Computed values

crystal & symmetry & case & expt. & theory & remark & result \\
\hline
YZn3InO6 & R3m & - & - & GGA-PBEsol & doubtful & static relative permittivity 15.8 \\
La2AgC & R-3m & on the lattice of Y2AgC & - & HSE06 hybrid DFT & - & DOS within ~0.2 eV of EF 0.571 states/eV per atom; mean Fermi speed 3.641 10⁵ m/s \\
Sr4MnCuO6 & C2/m & - & - & OFR2 & doubtful: it includes the strain energy of another functional's geometry & excess enthalpy over a mechanical mixture of Immm Sr2CuO3 and Immm Sr2MnO3 -3.029 meV/atom \\
ordered MgSn0.5Si0.5N2 & I-42m & - & - & HSE06+BSE & - & refractive index at λ = 589 nm from the Bethe–Salpeter equation 2.357 \\
SrAl2TiO6 & R-3 & - & - & DD-r2SCANH & - & computed band gap Eg 6.72 eV \\
HfTiNbSn & P4mm & - & - & r2SCAN+SOC & - & cell volume per atom 19.5 Å3/atom \\
Al4GeO8 & C2/m & - & - & GGA-PBEsol & - & one-third of the trace of the high-frequency dielectric tensor 3.261; n∞ (orientational average) 1.806 \\
Zn2AlGa3O8 & R-3m & - & - & r2SCAN meta-GGA & - & cell volume per atom 10.1 Å3/atom \\
Hf2GeAs3 & P-4m2 & - & - & r2SCAN meta-GGA & - & unit cell dimension a 3.695 Å; unit-cell edge length c 8.187 Å; theoretical density 9.724 g cm⁻³; mean NN distance 2.720 Å \\
BaCaOS & P63mc & - & - & r2SCAN+D4 & - & average electron effective mass 0.38 m_e \\
Sr2ScNbO6 & R-3 & - & - & SevenNet-0+D3(BJ) (machine-learned potential) & - & ΔHf -3.21 eV/atom \\
Rb4ZnSb2 & R-3m & - & - & r2SCAN meta-GGA & - & ΔHf -0.56 eV/atom \\
Ga2Se2Te & I41md & uniaxial strain ∥ [001]: -1% & - & r2SCAN+SOC & - & strain energy per atom 0.376 meV/atom; tension-positive uniaxial stress -0.409 GPa \\
β-GaSe & - & +1% isotropic strain within the (10-10) plane & - & rVV10 & - & lowest zone-center optical phonon frequency (negative if imaginary) 14.97 cm-1 \\
Ca2MnO3 & P-3m1 & - & - & rigid-ion Morse (force field) & - & bulk modulus B0 121 GPa \\
TaW3Mo4 & Pmmm & -1.5% isotropic strain within the (100) plane & - & HSE06 hybrid DFT & - & DOS within ~0.2 eV of EF 0.407 states/eV per atom; ⟨σ∥⟩ (tension positive) -9.315 GPa \\
Ag2P2O7 & C2/m & +3.38% shear strain between [001] and [010] & - & HISS & - & computed lowest direct bandgap 0.764 eV; strain energy per atom 2.076 meV/atom; stress in shear 1.550 GPa \\
alpha-GaN & - & - & volume 11.52 Å³/atom (diffraction) & PET-OMAD-S (machine-learned potential) & - & cell volume per atom 11.4 Å3/atom \\
ScAgS2 & P-421m & - & - & GGA-PBEsol & doubtful & one-third of the trace of the high-frequency dielectric tensor 10.97; n∞ (orientational average) 3.312 \\
WN & P63mc & - & WN (P-6m2): volume 10.23 Å³/atom (diffraction) & MACE-MPA-0 (machine-learned potential) & doubtful & cell volume per atom 9.9 Å3/atom \\
CuCd2Zn3O6 & R3 & - & - & DFT-LDA & doubtful: it includes the strain energy of another functional's geometry & ΔHf -1.30 eV/atom \\
ScCl3 & Pm-3m & - & - & GGA-PBEsol & - & computed band gap Eg 2.62 eV \\
SnMg3SeTe3 & Pmm2 & - & - & GGA-PBEsol & doubtful & one-third of the trace of the high-frequency dielectric tensor 6.934; n∞ (orientational average) 2.633 \\
RbCa2TaO5 & Immm & - & - & optB88-vdW & - & average electron effective mass 1.07 m_e \\
ordered MoSn1.5Si0.5 & Fmm2 & - & - & r2SCAN meta-GGA & without LO-TO splitting & maximum zone-center phonon frequency (no LO-TO splitting) 248 cm-1 \\
Cd2Zn4SOTe4 & C2 & - & - & r2SCAN meta-GGA & - & cell volume per atom 25.4 Å3/atom \\
MgAgCu & P4/nmm & - & - & rVV10 & - & DOS within ~0.2 eV of EF 0.311 states/eV per atom \\
Ti2VGe6 & C222 & - & - & r2SCAN meta-GGA & - & ΔHf -0.30 eV/atom \\
KIF2 & P63/mmc & -3% isotropic strain within the (10-10) plane & - & r2SCAN meta-GGA & without LO-TO splitting & maximum zone-center phonon frequency (no LO-TO splitting) 477 cm-1 \\
ordered MgSe0.5Te0.5 & P4/mmm & - & - & HSE06 hybrid DFT & - & computed lowest direct bandgap 1.653 eV \\
TiTaW6 & Amm2 & - & - & SevenNet-0 (machine-learned potential) & - & cell volume per atom 16.4 Å3/atom \\
titanite-type CaSi2O5 & C2/c & - & - & r2SCAN meta-GGA & - & ω_max(Γ) of the simulation cell 1025 cm-1 \\